DFT results

We ran DFT-PBEsol on Al₄GaSb₅ [Imm2] and found that its crystallographic density Dx is 4.473 g cm⁻³, its average nearest-neighbor distance ⟨dNN⟩ is 2.662 Å, its lattice parameter along the a axis is 4.360 Å, its b-axis lattice constant is 21.77 Å, its lattice parameter c is 6.151 Å and its avg. NN distance at the Sb site (4 neighbors) is 2.667 Å.

When Ge₃O₄Sn [Pm] is calculated with rev-vdW-DF2, the crystallographic density Dx is 4.970 g cm⁻³, the average nearest-neighbor distance ⟨dNN⟩ is 1.959 Å, the lattice parameter along the a axis is 4.631 Å, the b-axis lattice constant is 3.147 Å, the lattice parameter c is 9.185 Å and the angle β between the conventional lattice vectors a and c is 90.70 °.

When Al₄SSe₂Te [Cm] is calculated with DFT-PBE, the crystallographic density Dx is 3.511 g cm⁻³, the average nearest-neighbor distance ⟨dNN⟩ is 2.510 Å, the lattice parameter along the a axis is 11.14 Å, the b-axis lattice constant is 6.154 Å, the lattice parameter c is 7.984 Å and the angle β between the conventional lattice vectors a and c is 132.6 °.

We ran DFT-PBEsol on B20 NiSi (+1.2% uniaxial deformation along [001]) and found that its crystallographic density Dx is 6.444 g cm⁻³, its average nearest-neighbor distance ⟨dNN⟩ is 2.344 Å, its smallest first-neighbour distance of nickel is 2.344 Å, its longest Ni–neighbour distance in the first coordination sphere is 2.435 Å and its mean transverse normal strain is -0.489 %. Experiment gives unstrained NiSi (B31 (MnP type), Pnma) a density of 5.86 g/cm³.

We ran rVV10 on Pt₂S₈SnW [Cm] and found that its crystallographic density Dx is 6.288 g cm⁻³, its average nearest-neighbor distance ⟨dNN⟩ is 2.449 Å, its lattice parameter along the a axis is 23.06 Å, its b-axis lattice constant is 3.581 Å, its lattice parameter c is 6.311 Å and its angle β between the conventional lattice vectors a and c is 105.9 °.

When SrCaGaNbO6 [I-4] is calculated with DFT (r2SCAN), the crystallographic density Dx is 5.369 g cm⁻³, the average nearest-neighbor distance ⟨dNN⟩ is 2.088 Å, the lattice parameter along the a axis is 5.493 Å, the lattice parameter c is 7.920 Å and the avg. NN distance at the Nb site (6 neighbors) is 1.980 Å.

When half-Heusler BiDyPt ((001) in-plane biaxial strain of -1.5%) is calculated with DFT-PBE, the crystallographic density Dx is 12.24 g cm⁻³, the average nearest-neighbor distance ⟨dNN⟩ is 2.923 Å, the smallest first-neighbour distance of dysprosium is 2.923 Å, the longest Dy–neighbour distance in the first coordination sphere is 2.923 Å and the ε⊥ (normal to the (001) plane) is 1.667 %.

We ran DFT-PBE on NZr [P6₃/mmc] and found that its crystallographic density Dx is 6.914 g cm⁻³, its average nearest-neighbor distance ⟨dNN⟩ is 2.333 Å, its lattice parameter along the a axis is 3.202 Å, its lattice parameter c is 5.694 Å and its avg. NN distance at the Zr site (6 neighbors) is 2.333 Å. When NZr (B1, Fm-3m) is measured, the density is 7.3 g/cm³ (X-ray).

We ran DFT-PBE on KAsO2 [R-3m] and found that its crystallographic density Dx is 4.113 g cm⁻³, its average nearest-neighbor distance ⟨dNN⟩ is 2.361 Å, its lattice parameter along the a axis is 3.324 Å, its lattice parameter c is 18.48 Å and its avg. NN distance at the As site (6 neighbors) is 2.243 Å.

When Al₃SSe₂ [Cm] is calculated with PBE+D3(BJ), the crystallographic density Dx is 3.183 g cm⁻³, the average nearest-neighbor distance ⟨dNN⟩ is 2.382 Å, the lattice parameter along the a axis is 19.04 Å, the b-axis lattice constant is 3.670 Å, the lattice parameter c is 9.156 Å and the angle β between the conventional lattice vectors a and c is 117.9 °.

We ran DFT-PBEsol on Al₃InO₆ [R3] and found that its crystallographic density Dx is 5.111 g cm⁻³, its average nearest-neighbor distance ⟨dNN⟩ is 1.898 Å, its lattice parameter along the a axis is 4.965 Å, its lattice parameter c is 13.32 Å and its avg. NN distance at the Al site (6 neighbors) is 1.936 Å.

When Hg₇S₄Se₃ [R3m] is calculated with DFT-PBEsol, the crystallographic density Dx is 7.774 g cm⁻³, the average nearest-neighbor distance ⟨dNN⟩ is 2.580 Å, the lattice parameter along the a axis is 4.239 Å, the lattice parameter c is 72.86 Å and the avg. NN distance at the Hg site (4 neighbors) is 2.599 Å.

We ran DFT-PBEsol on HfO₆Pb₂Ti [R3m] and found that its crystallographic density Dx is 9.253 g cm⁻³, its average nearest-neighbor distance ⟨dNN⟩ is 2.061 Å and its lattice parameter along the a axis is 5.696 Å.

When AgGaHg₂Y₄ [R3̄m] is calculated with DFT (r2SCAN), the crystallographic density Dx is 7.923 g cm⁻³, the average nearest-neighbor distance ⟨dNN⟩ is 3.138 Å, the lattice parameter along the a axis is 5.169 Å, the lattice parameter c is 25.39 Å and the avg. NN distance at the Ga site (14 neighbors) is 3.388 Å.

When fcc Ni is calculated with DFT-PBEsol, the crystallographic density Dx is 9.373 g cm⁻³, the average nearest-neighbor distance ⟨dNN⟩ is 2.450 Å, the lattice parameter along the a axis is 3.465 Å and the avg. NN distance at the Ni site (12 neighbors) is 2.450 Å. In the lab, it shows a density of 8906 kg/m³ (293 K) and a = 3.526 Å (polycrystal, grazing-incidence XRD).

We ran DFT (LDA) on LaO₆Ti₂Y [P3̄m1] and found that its crystallographic density Dx is 5.404 g cm⁻³, its average nearest-neighbor distance ⟨dNN⟩ is 2.015 Å, its lattice parameter along the a axis is 3.582 Å, its lattice parameter c is 11.60 Å and its avg. NN distance at the Ti site (2 neighbors) is 1.909 Å.

We ran r2SCAN+D3(BJ) on In₄SSe₃ [P3m1] and found that its crystallographic density Dx is 5.251 g cm⁻³, its average nearest-neighbor distance ⟨dNN⟩ is 2.614 Å, its lattice parameter along the a axis is 3.983 Å, its lattice parameter c is 33.52 Å and its avg. NN distance at the In site (4 neighbors) is 2.657 Å.

When AsGa₆N₅ [Cm] is calculated with DFT (r2SCAN), the crystallographic density Dx is 6.027 g cm⁻³, the average nearest-neighbor distance ⟨dNN⟩ is 1.992 Å, the lattice parameter along the a axis is 12.29 Å, the b-axis lattice constant is 3.314 Å, the lattice parameter c is 7.920 Å and the angle β between the conventional lattice vectors a and c is 105.8 °.

We ran DFT-PBE on PtSi₅W₃ [Imm2] and found that its crystallographic density Dx is 11.52 g cm⁻³, its average nearest-neighbor distance ⟨dNN⟩ is 2.605 Å, its lattice parameter along the a axis is 3.158 Å, its b-axis lattice constant is 9.867 Å, its lattice parameter c is 8.204 Å and its avg. NN distance at the Pt site (10 neighbors) is 2.698 Å.

We ran DFT-PBE on Hf₂MoSi₄V [Pmmm] and found that its crystallographic density Dx is 8.191 g cm⁻³, its average nearest-neighbor distance ⟨dNN⟩ is 2.571 Å, its lattice parameter along the a axis is 3.659 Å, its b-axis lattice constant is 4.565 Å, its lattice parameter c is 7.479 Å and its avg. NN distance at the V site (4 neighbors) is 2.504 Å.

When Ga₈Y₃ [Immm] is calculated with DFT (r2SCAN), the crystallographic density Dx is 6.260 g cm⁻³, the average nearest-neighbor distance ⟨dNN⟩ is 2.637 Å, the lattice parameter along the a axis is 4.155 Å, the b-axis lattice constant is 4.212 Å, the lattice parameter c is 25.00 Å and the average first-shell bond length around the Y site is 3.223 Å.

When S₂SnZn [P6̄m2] is calculated with r2SCAN+rVV10, the crystallographic density Dx is 3.783 g cm⁻³, the average nearest-neighbor distance ⟨dNN⟩ is 2.414 Å, the lattice parameter along the a axis is 3.809 Å, the lattice parameter c is 17.34 Å and the avg. NN distance at the S site (3 neighbors) is 2.414 Å.

When AlLa₂O₆Sc [C2/m] is calculated with DFT (r2SCAN), the crystallographic density Dx is 6.128 g cm⁻³, the average nearest-neighbor distance ⟨dNN⟩ is 2.025 Å, the lattice parameter along the a axis is 9.580 Å, the b-axis lattice constant is 5.528 Å, the lattice parameter c is 5.578 Å and the angle β between the conventional lattice vectors a and c is 125.1 °.

We ran DFT-PBEsol on cubic ZrO2 [Fm-3m] and found that its crystallographic density Dx is 6.290 g cm⁻³, its average nearest-neighbor distance ⟨dNN⟩ is 2.194 Å, its lattice parameter along the a axis is 5.067 Å and its minimum distance from Zr to any other atom is 2.194 Å. In experiments on ZrO2 (Fm-3m), the density is 5.9 g/cm³ (cubic, stabilised with CaO) and a = 5.08 Å (fluorite).